Computed values

Calculations on Pd₂RuV (space group P4/mmm) with DFT (r2SCAN) yield a maximum local magnetic moment of 0.96 μ_B, a volume magnetization μ0M of 0.00 T and an absolute value of the spin polarization at EF of 0.0 %.

Calculations on Co₅V₂Si₃ (space group I4/m) with DFT (r2SCAN) yield a maximum local magnetic moment of 1.24 μ_B, a volume magnetization μ0M of 0.74 T, an absolute value of the spin polarization at EF of 100 % and a lowest energy among non-FM spin configurations, referenced to FM of 70 meV per magnetic atom.

With r²SCAN+U, we obtain for O3-cobalt(IV) oxide a maximum local magnetic moment of 1.05 μ_B, a volume magnetization μ0M of 0.00 T and a lowest energy among non-FM spin configurations, referenced to FM of -18.1 meV per magnetic atom.

Calculations on PrAg₂O₄ (space group I4₁/a) with DFT (PBE) (remark: 4f moments left out) yield a maximum local magnetic moment of 0.14 μ_B, a volume magnetization μ0M of 0.08 T, an absolute value of the spin polarization at EF of 19 % and a lowest energy among non-FM spin configurations, referenced to FM of 5 meV per magnetic atom.

With DFT (PBE), we obtain for Cr₂FeNaO₈ (space group C2/m) a maximum local magnetic moment of 3.61 μ_B, a volume magnetization μ0M of 0.00 T and a lowest energy among non-FM spin configurations, referenced to FM of -42 meV per magnetic atom.

Calculations on OsCs₂O₄ (space group P6₃/mcm) with DFT (r2SCAN) yield a maximum local magnetic moment of 0.58 μ_B, a volume magnetization μ0M of 0.00 T and a lowest energy among non-FM spin configurations, referenced to FM of -133 meV per magnetic atom.

With r²SCAN+rVV10, we obtain for V₂OBr₂ (space group P3̄m1) a maximum local magnetic moment of 2.09 μ_B, a volume magnetization μ0M of 0.00 T and a lowest energy among non-FM spin configurations, referenced to FM of -353 meV per magnetic atom.

Calculations on MnP₂O₇ (space group P2₁) with r²SCAN+rVV10 yield a maximum local magnetic moment of 2.45 μ_B, a volume magnetization μ0M of 0.00 T and a lowest energy among non-FM spin configurations, referenced to FM of -5 meV per magnetic atom.

Calculations on TlMgSc (space group P6₃/mmc) with DFT (r2SCAN) (remark: the magnetic order is undecided) yield a maximum local magnetic moment of 0.15 μ_B, a volume magnetization μ0M of 0.00 T, an absolute value of the spin polarization at EF of 0.0 % and a lowest energy among non-FM spin configurations, referenced to FM of -2 meV per magnetic atom.

With DFT (r2SCAN), we obtain for triclinic CuWO4 (space group P-1) a maximum local magnetic moment of 0.68 μ_B and a volume magnetization μ0M of 0.00 T. Experimentally, it has an ordered moment of 0.67 μB (triclinic cuproscheelite, for Cu).

Calculations on VFeO₃ (space group C2/m) with r²SCAN+rVV10 yield a maximum local magnetic moment of 3.54 μ_B, a volume magnetization μ0M of 0.69 T, an absolute value of the spin polarization at EF of 100 % and a lowest energy among non-FM spin configurations, referenced to FM of -55 meV per magnetic atom. As measured, VFeO3 (phase not stated) has a saturation moment per atom of 0.03 μB (4.2 K, at 11 kG, weak net moment, vibrating coil magnetometer).

With DFT (r2SCAN), we obtain for VIrO₄ (space group P2₁) a maximum local magnetic moment of 0.91 μ_B and a volume magnetization μ0M of 0.00 T.

Calculations on PdNi₄La (space group Cmmm) with DFT (PBE) yield a maximum local magnetic moment of 0.39 μ_B, a volume magnetization μ0M of 0.16 T, an absolute value of the spin polarization at EF of 49 % and a lowest energy among non-FM spin configurations, referenced to FM of 6 meV per magnetic atom.

Calculations on Ti₂NaSe₃ (space group P3̄m1) with DFT (r2SCAN) yield a maximum local magnetic moment of 1.08 μ_B, a volume magnetization μ0M of 0.00 T, an absolute value of the spin polarization at EF of 0.0 % and a lowest energy among non-FM spin configurations, referenced to FM of -29 meV per magnetic atom.

Calculations on ScRbCl₃ (space group P6₃/mmc) with r²SCAN+rVV10 yield a maximum local magnetic moment of 0.12 μ_B, a volume magnetization μ0M of 0.02 T and an absolute value of the spin polarization at EF of 52 %.

Calculations on MgVN2 (space group R-3m) with DFT (r2SCAN) yield a maximum local magnetic moment of 0.83 μ_B, a volume magnetization μ0M of 0.00 T, an absolute value of the spin polarization at EF of 0.0 % and a lowest energy among non-FM spin configurations, referenced to FM of -8 meV per magnetic atom.

Calculations on florenskyite (FeTiP) with DFT (r2SCAN) yield a maximum local magnetic moment of 2.05 μ_B, a volume magnetization μ0M of 0.00 T, an absolute value of the spin polarization at EF of 0.0 % and a lowest energy among non-FM spin configurations, referenced to FM of -52 meV per magnetic atom.

Calculations on Ba2LuRuO6 (space group Fm-3m) with DFT (PBE) yield a maximum local magnetic moment of 1.43 μ_B, a volume magnetization μ0M of 0.00 T and a lowest energy among non-FM spin configurations, referenced to FM of -79 meV per magnetic atom. In the lab, it shows an ordered moment of 2.06 μB (for Ru, by neutron diffraction).

Calculations on Cu₂Mn₄YGe₂ (space group I4/mmm) with r²SCAN+rVV10 yield a maximum local magnetic moment of 3.71 μ_B, a volume magnetization μ0M of 0.00 T, an absolute value of the spin polarization at EF of 0.0 % and a lowest energy among non-FM spin configurations, referenced to FM of -73.2 meV per magnetic atom.

With r²SCAN+rVV10, we obtain for PdVO₇S (space group P2₁) a maximum local magnetic moment of 0.55 μ_B, a volume magnetization μ0M of 0.00 T and a lowest energy among non-FM spin configurations, referenced to FM of -8 meV per magnetic atom.

With r²SCAN+U, we obtain for MoCuF₆ (space group P1̄) a maximum local magnetic moment of 1.06 μ_B and a volume magnetization μ0M of 0.11 T.

With r²SCAN+rVV10, we obtain for MnZnS₂ (space group Pna2₁) a maximum local magnetic moment of 4.12 μ_B, a volume magnetization μ0M of 0.00 T and a lowest energy among non-FM spin configurations, referenced to FM of -111 meV per magnetic atom.

With DFT (PBE), we obtain for NaFe2As2 (space group I4/mmm) a maximum local magnetic moment of 1.71 μ_B, a volume magnetization μ0M of 0.00 T, an absolute value of the spin polarization at EF of 0.0 % and a lowest energy among non-FM spin configurations, referenced to FM of -36 meV per magnetic atom.

Calculations on CdRu₃Lu₂ (space group P6₃/mmc) with DFT (r2SCAN) yield a maximum local magnetic moment of 0.78 μ_B, a volume magnetization μ0M of 0.00 T, an absolute value of the spin polarization at EF of 0.0 % and a lowest energy among non-FM spin configurations, referenced to FM of -5 meV per magnetic atom.

With r²SCAN+U, we obtain for MnCr2O6 (space group P21) a maximum local magnetic moment of 2.69 μ_B, a volume magnetization μ0M of 0.96 T, an absolute value of the spin polarization at EF of 100 % and a lowest energy among non-FM spin configurations, referenced to FM of 11.6 meV per magnetic atom.

With DFT (r2SCAN), we obtain for CuMnSr₂P₂F (space group Pmmn) a maximum local magnetic moment of 3.74 μ_B, a volume magnetization μ0M of 0.00 T, an absolute value of the spin polarization at EF of 0.0 % and a lowest energy among non-FM spin configurations, referenced to FM of -398 meV per magnetic atom.

With DFT (r2SCAN), we obtain for MnTiGe (space group P6̄2m) a maximum local magnetic moment of 3.38 μ_B, a volume magnetization μ0M of 0.66 T, an absolute value of the spin polarization at EF of 21 % and a lowest energy among non-FM spin configurations, referenced to FM of 59 meV per magnetic atom.

Calculations on Pd₂NiMn₃ (space group P4/mmm) with DFT (PBE) yield a maximum local magnetic moment of 3.71 μ_B, a volume magnetization μ0M of 0.00 T, an absolute value of the spin polarization at EF of 0.0 % and a lowest energy among non-FM spin configurations, referenced to FM of -237 meV per magnetic atom.

With DFT (r2SCAN), we obtain for CoMnAs (space group P4/nmm) a maximum local magnetic moment of 3.75 μ_B, a volume magnetization μ0M of 0.00 T, an absolute value of the spin polarization at EF of 0.0 % and a lowest energy among non-FM spin configurations, referenced to FM of -76 meV per magnetic atom.

With r²SCAN+U, we obtain for Pa₂MnO₆ (space group C2/c) a maximum local magnetic moment of 4.35 μ_B and a lowest energy among non-FM spin configurations, referenced to FM of -2 meV per magnetic atom.

With DFT (r2SCAN), we obtain for KCr3O2N2 (space group R-3m) (remark: the magnetic order is undecided) a maximum local magnetic moment of 2.41 μ_B, a volume magnetization μ0M of 0.42 T and a lowest energy among non-FM spin configurations, referenced to FM of -171 meV per magnetic atom.

Calculations on MnPt15Al4 (space group P4/mmm) with DFT (r2SCAN) (remark: the magnetic order is undecided) yield a maximum local magnetic moment of 4.07 μ_B, a volume magnetization μ0M of 0.18 T, an absolute value of the spin polarization at EF of 9 % and a lowest energy among non-FM spin configurations, referenced to FM of 1 meV per magnetic atom.